r2SCAN+rVV10 run on ThN2H2 (P21/c) finished: atomic volume = 11.1 A^3/atom
r²SCAN run on hexagonal Ba3Ta6Si4O26 (#189) finished: atomic volume = 14.0 A^3/atom [measured: volume = 13.98 Å³/atom (diffraction)]
r²SCAN run on trigonal BaAcAl4H (#156) finished: atomic volume = 25.4 A^3/atom
r²SCAN run on cubic CaNi (#221) finished: atomic volume = 19.8 A^3/atom
r²SCAN run on orthorhombic PON (#17) finished: atomic volume = 12.6 A^3/atom
r²SCAN run on tetragonal Ti4VTe4 (#87) finished: atomic volume = 21.5 A^3/atom
r2SCAN+rVV10 run on tetragonal CsPtGe3 (#107) finished: atomic volume = 22.6 A^3/atom
vdW-DF3-opt2 run on matlockite-type SrBrF (#129) finished: atomic volume = 21.5 A^3/atom